First-principles data

When orthorhombic hafnium vanadium aluminum nitride HfVAl₂N₂ (space group Amm2) is calculated with HSE, the atomic volume is 12.3 Å3/atom.
We ran r²SCAN on CuPtNi2Al2 (space group Amm2) and found that its heat of formation is -0.52 eV per atom.
As measured, C2H10N2O5 (P21212) has a volume of 8.27 Å³/atom (diffraction). We ran HSE06+D3 on C2H10N2O5 (space group P21212) and found that its atomic volume is 7.9 Å3/atom.
We ran GGA-PBEsol on hexagonal titanium nickel gallium nitride Ti₄NiGaN₂ (space group P6̄m2) (-1% uniaxial strain parallel to [11̄00]) and found that its atomic volume is 12.1 Å3/atom.
When CrB-type VB (space group Cmcm) (-1.5% uniaxial strain parallel to [010]) is calculated with r²SCAN, the longest V–neighbour distance in the first coordination sphere is 2.283 Å and the mean transverse normal strain is 0.220 %.
We ran MACE-MPA-0 (machine-learned potential) on orthorhombic intermetallic Pd₅Au (space group Cmmm) and found that its Voigt–Reuss–Hill shear modulus is 45.04 GPa, its Hill-averaged Young's modulus is 122.2 GPa, its VRH Poisson's ratio is 0.356, its polycrystalline P-wave velocity is 3.994 km/s, its polycrystalline transverse sound velocity is 1.887 km/s and its θD from elastic constants is 251.1 K.
When Mg2MnN3 (space group P-1) is calculated with GGA-PBEsol, the atomic volume is 11.6 Å3/atom.
When trigonal HgSiSe (space group P3m1) (at 2 GPa) is calculated with DFT-LDA, the density of states N(E) averaged over approximately EF ± 0.2 eV is 0.296 states/eV per atom and the mean carrier speed at the Fermi energy is 8.577 10⁵ m/s.
We ran GGA-PBEsol on monoclinic intermetallic Au₅Al₂ (space group C2/c) and found that its R at 589 nm is 65.42 %, its n(589 nm) is 2.216, its extinction coefficient at 589 nm is 3.910 and its extinction coefficient at 193 nm is 1.602.
We ran rev-vdW-DF2 on In2SeS (space group P21/m) and found that its me* is 0.08 m₀.
We ran r²SCAN on orthorhombic hafnium tantalum germanide Hf₂TaGe₆ (space group C222) and found that its density of states N(E) averaged over approximately EF ± 0.2 eV is 0.270 states/eV per atom.
When Rb4MoS4 (space group P-43m) (+1.2% shear strain between [110] and [001]) is calculated with HSE06@PBE, the calculated Eg is 1.44 eV.
We ran r2SCAN+SOC on tetragonal lanthanum chromium silicide LaCr₂Si₂ (space group I4/mmm) (remark: not the ground state) and found that its density of states N(E) averaged over approximately EF ± 0.2 eV is 0.511 states/eV per atom, its highest spin magnetic moment among all atomic sites is 2.851 μB and its magnitude of the largest atomic orbital magnetic moment is 0.019 μB.
When monoclinic C₅FeS₅ (space group C2/c) is calculated with r2SCAN+rVV10, the heat of formation is 0.65 eV per atom.
When cubic intermetallic MgLa₃Ru (space group Pm3̄m) is calculated with HSE, the atomic volume is 34.0 Å3/atom.
When cubic intermetallic MnCo₂Zn (space group Fm3̄m) is calculated with OFR2, the heat of formation is -0.03 eV per atom.
We ran GGA-PBEsol on tetragonal AgIn₃N₂Se₂ (space group P4̄m2) and found that its density of states N(E) averaged over approximately EF ± 0.2 eV is 0.176 states/eV per atom.
We ran GGA-PBEsol on tetragonal intermetallic La₁₂AlSn₃ (space group P4/mmm) and found that its atomic volume is 30.0 Å3/atom.
Experiment gives C22F14 (C2/m) at ambient pressure a volume of 12.50 Å³/atom (diffraction). When C22F14 (space group C2/m) (at 4 GPa) is calculated with optPBE-vdW, the atomic volume is 10.7 Å3/atom.
We ran PET-OMat-S (machine-learned potential) on tetragonal tin indium oxide SnInO₄ (space group I4̄m2) (biaxial ε∥ = -2.4%, (110) plane) and found that its atomic volume is 14.8 Å3/atom.
When monoclinic Cd₃SnPb₂As₃Sb₃ (space group Cm) is calculated with GGA-PBEsol, the B0 is 43 GPa.
When hexagonal intermetallic CePt₂Zn₃ (space group P6/mmm) (biaxial ε∥ = -1%, (0001) plane) is calculated with TASK, the calculated Eg is 0.00 eV.
When orthorhombic strontium hafnium selenide SrHfSe₃ (space group Amm2) (constrained to the BaHfSe₃ lattice) is calculated with r²SCAN, the calculated Eg is 0.55 eV.
We ran HSE on cubic thallium ytterbium bromide TlYbBr₃ (space group Pm3̄m) (constrained to the CsYbBr₃ lattice) (remark: 4f levels left out) and found that its calculated Eg is 4.36 eV.
We ran GGA-PBEsol on trigonal barium titanium telluride BaTiTe₃ (space group P3m1) and found that its calculated Eg is 0.23 eV.
We ran GGA-PBEsol on tetragonal Hf₂Ir₂Co₂InSn (space group P4̄m2) and found that its magnetic moment is 0.37 Bohr magnetons per atom.
We ran GGA-PBEsol on rhombohedral MgH₁₂TeO₉ (space group R3) and found that its atomic volume is 8.5 Å3/atom.
In experiments on unstrained CdTiO3 (Pnma), the band gap is 2.8 eV (powder, diffuse reflectance). We ran evGW0@r2SCAN on perovskite CdTiO₃ (space group Pnma) (-1.6% uniaxial strain parallel to [001]) and found that its calculated Eg is 3.85 eV.
We ran r2SCAN+D3(BJ) on monoclinic C₁₂H₈AgN₅Se₃ (space group C2) and found that its atomic volume is 12.8 Å3/atom.
When triclinic Pd₂TeSeS₂ (space group P1) (biaxial ε∥ = -0.5%, (001) plane) is calculated with GGA-PBEsol, the atomic volume is 21.2 Å3/atom.
When triclinic C₁₈H₁₀Cl₂O₂S₂ (space group P1̄) is calculated with rVV10, the hole eff. mass (directional harmonic avg.) is 5.569 m₀.
We ran r²SCAN on trigonal intermetallic Ru₇Mn₃ (space group P3m1) and found that its atomic volume is 12.7 Å3/atom.